Computed values

| Crystal | Symmetry | System | Method | Remark | Result | experimental value |
|---|---|---|---|---|---|---|
| CaZrP2 | R-3m | - | PET-OMAD-S (machine-learned potential) | - | polycrystalline shear modulus in the Voigt-Reuss-Hill approximation 52.61 GPa; Young's modulus (Voigt–Reuss–Hill average) 130.3 GPa; elastic modulus C11 152.6 GPa; elastic modulus C12 41.25 GPa; elastic modulus C13 56.98 GPa; elastic modulus C33 131.8 GPa | - |
| γ-H4NBr | - | - | HSE06+D3 | - | calculated energy band gap 5.7 eV | - |
| ZrNi5As | P4/mmm | - | r²SCAN+rVV10 | - | volume 13 Å³ per atom | - |
| CdSnGeO4 | Pmc2_1 | - | PBEsol+U | doubtful | conduction-band effective mass 0.96 m_0 | - |
| Mg3ScS4 | Cmmm | - | r2SCAN meta-GGA | - | formation energy per atom -1.7 eV atom⁻¹ | - |
| HfSiO4 | P21/m | - | DFT (PBEsol) | without LO-TO splitting | highest optical phonon frequency at Γ 1011 cm-1 | HfSiO4 (I41/amd): highest zone-centre phonon 1018 cm⁻¹ (Raman spectroscopy) |
| MgCu2Al3 | P4/mmm | - | r2SCAN meta-GGA | - | formation energy per atom -0.1 eV atom⁻¹ | - |
| TiAl3-type VPd3 | - | (001) biaxial strain, ε = +1% | LDA (VWN) | - | net spin moment 0.0 Bohr magnetons per atom | - |
| K4H4Te3S | P1 | - | PET-MAD-S 1.6+D3(BJ) (machine-learned potential) | - | formation energy per atom -0.7 eV atom⁻¹ | - |
| Y3RhZn2 | P4/mmm | - | HSE06 hybrid DFT | - | lowest q = 0 optical phonon frequency ν_opt (minus sign if imaginary) 64.44 cm-1 | - |
| TiZrB4 | P6/mmm | - | r2SCAN meta-GGA | - | elastic modulus C33 452.5 GPa; elastic modulus C44 258.1 GPa; Poisson's ratio (Hill) 0.124; longitudinal wave velocity of the polycrystalline aggregate 10.43 km/s; transverse sound velocity vt of the polycrystalline aggregate 6.833 km/s; Debye temperature ΘD from the average sound velocity 1056 K | - |
| RuCu2Ag | P3m1 | - | r2SCAN meta-GGA | - | formation energy per atom 0.3 eV atom⁻¹ | - |
| Ba2LuO3F | P4/nmm | - | DFT (PBEsol) | - | calculated lowest direct bandgap 3.065 eV | - |
| SnPb5S6 | P-31m | - | DFT-LDA | - | lowest q = 0 optical phonon frequency ν_opt (minus sign if imaginary) -85.21 cm-1 | - |
| RhPt2Zn4 | I4/mmm | - | r2SCAN meta-GGA | - | ab-plane electron-phonon resistivity at 300 K 15.01 uOhm cm; phonon-limited resistivity along the c axis at 300 K 5.550 uOhm cm; electron-phonon coupling constant λ 0.277; electron mean free path at 300 K 15.92 nm | - |
| CrB2 | R-3m | constrained to the MoB2 lattice | r2SCAN meta-GGA | - | lowest q = 0 optical phonon frequency ν_opt (minus sign if imaginary) 198.0 cm-1 | - |
| ScGaCO | R-3m | - | r2SCAN meta-GGA | - | calculated energy band gap 0.8 eV | - |
| Ti2MoAl5 | I4/mmm | - | PET-OMAD-S (machine-learned potential) | - | volume 15 Å³ per atom | - |
| Z phase (NbCrN) | - | +2% uniaxial deformation along [001] | WC | - | D(E) averaged from about 0.2 eV below to about 0.2 eV above EF 0.370 states/eV per atom | - |
| Pb2MgSnTe4 | R3m | - | DFT (PBEsol) | without LO-TO splitting | highest optical phonon frequency at Γ 197 cm-1 | - |
| L12 Ni3Pd | Pm-3m | - | r2SCAN meta-GGA | - | net spin moment 0.7 Bohr magnetons per atom | Ni0.75Pd0.25 (alloy, Fm-3m): saturation moment per atom 0.59 μB |
| LuCuGa | P6_3/mmc | - | r2SCAN meta-GGA | - | density ρ 9.545 g cm⁻³; mean nearest-neighbour distance 2.642 Å; cell length a 4.272 Å; unit cell dimension c 6.786 Å; average nearest-neighbor distance at the 3-coordinate Ga site 2.466 Å | - |
| Al2GaN3 | R3 | - | r2SCAN meta-GGA | - | density ρ 4.274 g cm⁻³; mean nearest-neighbour distance 1.897 Å; cell length a 5.422 Å; unit cell dimension c 15.17 Å; average nearest-neighbor distance at the 4-coordinate N site 1.911 Å | - |
| 1T-VSe2 | P-3m1 | -1% uniaxial deformation along [0001] | rVV10 | without LO-TO splitting | highest optical phonon frequency at Γ 307 cm-1 | - |